First-principles data

DFT-PBEsol run on Sc2Zn (space group Cmcm) finished: mean density of states in a window of roughly ±0.2 eV centred on E_F = 1.017 states/eV per atom, polycrystalline shear modulus in the Voigt-Reuss-Hill approximation = 36.89 GPa, Hill-averaged Young's modulus = 94.21 GPa, ν (Hill average) = 0.277, aggregate compressional wave velocity V_P = 5.240 km s⁻¹, transverse wave speed c_T in a polycrystalline solid = 2.910 km s⁻¹
SCAN0 run on ordered Cd0.25Mg0.75O (space group P-4m2) finished: theoretical E_gap = 4.28 eV
SG4 run on cubic antiperovskite Ca3GeO (space group Pm-3m) finished: cell volume per atom = 20.6 A^3/atom [expt.: volume = 21.14 Å³/atom (diffraction)]
DFT-HSE06 run on Fe2CoMn2Ni (space group P4mm), same cell size and shape as Fe2CoPt2Ni finished: theoretical E_gap = 0.00 eV